Simulation summary

At the HISS level, TlHfS2Cl [P21/m] (uniaxial strain ε = -1.5% along [010]) shows a computed energy band gap of 2.53 eV.
At the r2SCAN level, Rb2PdH6 [Fm-3m] shows a mean atomic volume of 17.2 Å³ per atom.
At the PBEsol level, Pd2AlSn3 [Pn-3m] shows a GH of 27.67 GPa, a VRH Young's modulus of 75.86 GPa, a highest Γ-point phonon frequency of the simulation cell of 193.4 cm-1, a Hill-averaged Poisson ratio of 0.371, a polycrystalline longitudinal elastic wave velocity vl of 4.138 km s⁻¹ and a speed of sound (shear waves, polycrystal) of 1.874 km s⁻¹.
At the HSE06 level, ordered Mg0.5Zn0.5O [R-3m] (applied [0001]–[11-20] shear of +3.6%) shows a computed min. direct gap of 4.769 eV. In experiments on Mg0.5Zn0.5O (alloy, P63mc), the band gap is 4.5 eV (film).
According to r2SCAN+rVV10, SnMo3Se2Te6 [P3m1] has a density of 7.148 g/cm³, an average nearest-neighbor distance of 2.730 angstrom, a unit-cell edge length a of 3.542 angstrom, a cell length c of 28.44 angstrom and an average distance from the Sn site to its 6 nearest neighbors of 2.948 angstrom.
According to TASK, KNa2CaH5 [Immm] (remark: doubtful) has a hole effective mass (harmonic mean over directions) of 1.743 m0.
At the r2SCAN+SOC level, Ti2TaAu [Ama2] (remark: doubtful: it includes the strain energy of another functional's geometry) shows a heat of formation of -0.35 eV per atom.
According to r2SCAN+D3(BJ), ordered BaSe0.5S2.5 [C2] has an effective mass of electrons of 0.80 m0.
According to r2SCAN+SOC, CaLaSi2 [Pmc21] has a mean atomic volume of 24.8 Å³ per atom.
According to HSE06, In3Ga2N4As [R3m] (uniaxial strain ε = +2.25% along [0001]) has a mean density of states in a window of roughly ±0.2 eV centred on EF of 0.051 states/eV per atom, a ΔE vs. the undeformed cell of 4.864 meV atom⁻¹ and a stress along the uniaxial loading direction (positive for tension) of 4.564 GPa.
At the mBEEF level, MgCdS2 [P-4m2] (-3.6% biaxial strain in the (001) plane) shows a ΔE vs. the undeformed cell of 12.30 meV atom⁻¹ and a mean biaxial stress (tension positive) of -2.133 GPa.
According to PBEsol, CaFI [P4/nmm] has a GH of 14.13 GPa, a VRH Young's modulus of 34.13 GPa, a stiffness matrix element C11 of 79.14 GPa, a stiffness matrix element C12 of 11.62 GPa and a stiffness matrix element C13 of 7.90 GPa.
According to PBEsol, Al3P2As [Pmm2] has a static εr of 10.9.
At the r2SCAN level, InSnF5 [Immm] ((001) in-plane biaxial strain of -0.75%) shows a mean atomic volume of 20.3 Å³ per atom.
At the PET-MAD-S 1.6 (machine-learned potential) level, In3BN2As2 [Cm] shows a heat of formation of -0.03 eV per atom.
At the HSE06 level, Ir4P4Te3S [R3] (+3% biaxial strain in the (0001) plane, other dimensions held) shows a computed min. direct gap of 2.054 eV, a ΔE vs. the undeformed cell of 36.78 meV atom⁻¹ and a mean biaxial stress (tension positive) of 10.39 GPa.
According to HSE06, NbZn2Ga [P4/mmm] (remark: doubtful: it includes the strain energy of another functional's geometry) has a heat of formation of -0.32 eV per atom.
At the HSE06 level, YRu [P63/mmc] shows a mean density of states in a window of roughly ±0.2 eV centred on EF of 0.352 states/eV per atom and an average electron speed at the Fermi level of 7.599 10⁵ m/s.
At the HSE06+D3(BJ) level, WSnS4 [P-6m2] shows a computed min. direct gap of 1.679 eV, a hole effective mass (harmonic mean over directions) of 0.782 m0, a stiffness matrix element C11 of 222.9 GPa, a stiffness matrix element C12 of 66.70 GPa, a stiffness matrix element C13 of 9.50 GPa and a stiffness matrix element C33 of 64.04 GPa.
At the PBEsol level, silver aluminum sulfide [C2] shows a heat of formation of -0.68 eV per atom.
At the HSE06 level, ordered AlP0.75Sb0.25 [I-42m] shows a computed energy band gap of 1.73 eV.
According to MS0, HfTiN2S [I4mm] ((001) in-plane biaxial strain of -1%) has a computed energy band gap of 1.20 eV.
According to rMS-RPBEl, Mo3Cr [Immm] (-1% biaxial strain in the (001) plane) has a mean density of states in a window of roughly ±0.2 eV centred on EF of 0.627 states/eV per atom and an average electron speed at the Fermi level of 6.283 10⁵ m/s.
According to HSE06, Ru2GaGe [Fm-3m] has a computed energy band gap of 0.00 eV.